[PET-MAD-S 1.6 (machine-learned potential)] cryolite-type LuNa3F6 (P2_1/c, no. 14) (remark: without LO-TO splitting): highest zone-center phonon frequency = 487 cm⁻¹
[LDA] InGaAsSb (P3m1, no. 156) (remark: without LO-TO splitting): highest zone-center phonon frequency = 244 cm⁻¹
[PET-OMat-S (machine-learned potential)] AuCuCoSn (P3m1) (remark: without LO-TO splitting): highest zone-center phonon frequency = 242 cm⁻¹
[PBE+D3(BJ)] AlInO3 (R3m, no. 160) (remark: without LO-TO splitting): highest zone-center phonon frequency = 644 cm⁻¹
[PBE+D3] MgHgS2 (R3m), -2.4% uniaxial strain along [11-20] (remark: without LO-TO splitting): highest zone-center phonon frequency = 349 cm⁻¹
[SevenNet-l3i5 (machine-learned potential)] AuNaSe (Cmme, no. 67) (remark: without LO-TO splitting): highest zone-center phonon frequency = 258 cm⁻¹
[PET-OMat-S (machine-learned potential)] Al5Cu4Pt (C2/m, no. 12) (remark: without LO-TO splitting): highest zone-center phonon frequency = 369 cm⁻¹
[GFN1-xTB (tight binding)] MoNbS3Se (P3m1, no. 156) (remark: without LO-TO splitting): highest zone-center phonon frequency = 390 cm⁻¹
[PET-OMat-S (machine-learned potential)] Ir3Ni5Ge2Si6 (Pm) (remark: without LO-TO splitting): highest zone-center phonon frequency = 436 cm⁻¹
[PBEsol] cubic GeTiO3 (remark: without LO-TO splitting): highest zone-center phonon frequency = 579 cm⁻¹
[r2SCAN] half-Heusler FeTaSb (remark: without LO-TO splitting): highest zone-center phonon frequency = 274 cm⁻¹
[MACE-MPA-0+D3(BJ) (machine-learned potential)] ordered Sn0.25Si0.75O2 (C2, no. 5) (remark: without LO-TO splitting): highest zone-center phonon frequency = 1123 cm⁻¹
[vdW-DF2] SiO2 (P6222) (remark: without LO-TO splitting): highest zone-center phonon frequency = 1125 cm⁻¹ [experiment: SiO2 (rutile (stishovite), P42/mnm): highest zone-centre phonon = 967 cm⁻¹ (Raman scattering)]
[SevenNet-0 (machine-learned potential)] BiRbTl2I6 (Fm-3m, no. 225), in the unit cell of Cs2RbBiI6 (remark: without LO-TO splitting): highest zone-center phonon frequency = 129 cm⁻¹
[CHGNet 0.3.0 (machine-learned potential)] Ni2GeO4F2 (Pnma, no. 62) (remark: without LO-TO splitting): highest zone-center phonon frequency = 605 cm⁻¹
[PBE+D3(BJ)] TiCl4 (P2/c) (remark: without LO-TO splitting): highest zone-center phonon frequency = 442 cm⁻¹
[PBE+D3(BJ)] GaInSeTe (R3m, no. 160), (0001) biaxial strain, ε = +1.5% (remark: without LO-TO splitting): highest zone-center phonon frequency = 245 cm⁻¹
[MACE-MPA-0 (machine-learned potential)] Hf3Ta2Al3 (P63/mcm) (remark: without LO-TO splitting): highest zone-center phonon frequency = 295 cm⁻¹
[PBEsol] Al4PSb2As (Pmm2, no. 25), under 2 GPa (remark: without LO-TO splitting): highest zone-center phonon frequency = 402 cm⁻¹
[PBEsol] ordered Mg0.5Zn0.5O (R3m, no. 160), (10-10) biaxial strain, ε = -1.5% (remark: without LO-TO splitting): highest zone-center phonon frequency = 554 cm⁻¹
[PBE+D3(BJ)] P (Cmce, no. 64) (remark: without LO-TO splitting): highest zone-center phonon frequency = 462 cm⁻¹ [experiment: highest zone-centre phonon = 467 cm⁻¹ (orthorhombic A17 black phosphorus, Raman)]
[MACE-MPA-0+D3(BJ) (machine-learned potential)] HfGeSi2O8 (P2/m, no. 10) (remark: without LO-TO splitting): highest zone-center phonon frequency = 881 cm⁻¹
[optB88-vdW] SnGeSeTe (R3m) (remark: without LO-TO splitting): highest zone-center phonon frequency = 168 cm⁻¹
[PBEsol] Mg2GaVP4 (I-4), +2% biaxial strain in the (100) plane (remark: without LO-TO splitting): highest zone-center phonon frequency = 415 cm⁻¹